DFT results

1. B1 N2 Na3 [P2₁/c]: DFT-r2SCAN average volume per atom 13.6 Å3/atom [lab value: volume = 13.87 Å³/atom (diffraction)]
2. Mg2 O3 V1 [Immm]: DFT-HSE06 calculated band gap 3.27 eV
3. Al15 Ru7 Ti8 [Imm2], non-spin-polarized: DFT-r2SCAN mass per unit volume 5.51 g/cc, cohesive energy per atom 5.18 eV atom⁻¹, total density of states (TDOS) at E_F 0.579 per eV per atom
4. Ba3 N3 Os1 (101̄1) [P6₃/m]: DFT-r2SCAN surface energy per unit area 0.62 J/m²
5. Cr8 Cu7 O32 Sb1 [P1̄]: r2SCAN+U (remark: the magnetic order is undecided) maximum on-site magnetic moment 0.64 Bohr magnetons, spontaneous magnetization 0.08 T, magnitude of the spin polarisation of the Fermi-level density of states 100 %, energy gain of the FM state over the most stable alternative spin configuration 1 meV per magnetic atom
6. Co2 Dy5 Ru1 [I4/mcm]: DFT-r2SCAN (remark: 4f moments left out; the magnetic order is undecided) net magnetization 0.09 μ_B/atom
7. Ga1 In7 O12 [C2/c]: the study of doping limits (r2SCAN, against HSE06's band edges) depth of the n-type pinning level below the bottom of the conduction band -2.01 eV, p-type Fermi-level pinning energy above the valence-band maximum 1.10 eV
8. Nb3 Se4 (123̄0) [P6₃/m]: DFT-r2SCAN surface energy per unit area 0.75 J/m²
9. B31 NiSi: DFT (LDA) modulus of rigidity 92 GPa, tensile modulus 238 GPa [lab value: NiSi (Pnma): Young's modulus = 132 GPa (average in polycrystalline thin film)]
10. Al1 Cu1 Hg2 Te4 [I4̄], temperature: 300, doping: 20: a constant relaxation time in r2SCAN with spin-orbit coupling p-type Seebeck coefficient S (CRTA, p = 10²⁰ cm⁻³, T = 300 K) 99 uV/K
11. B2 La1 N1 Rh2 [I4/mmm]: DFT-r2SCAN net magnetization 0.00 μ_B/atom
12. Ag1 Ga1 Mg2 S4 (110) [I4̄2m]: DFT-r2SCAN electron affinity at the semilocal level 3.76 eV, E_vac − E_VBM (semilocal DFT) 6.37 eV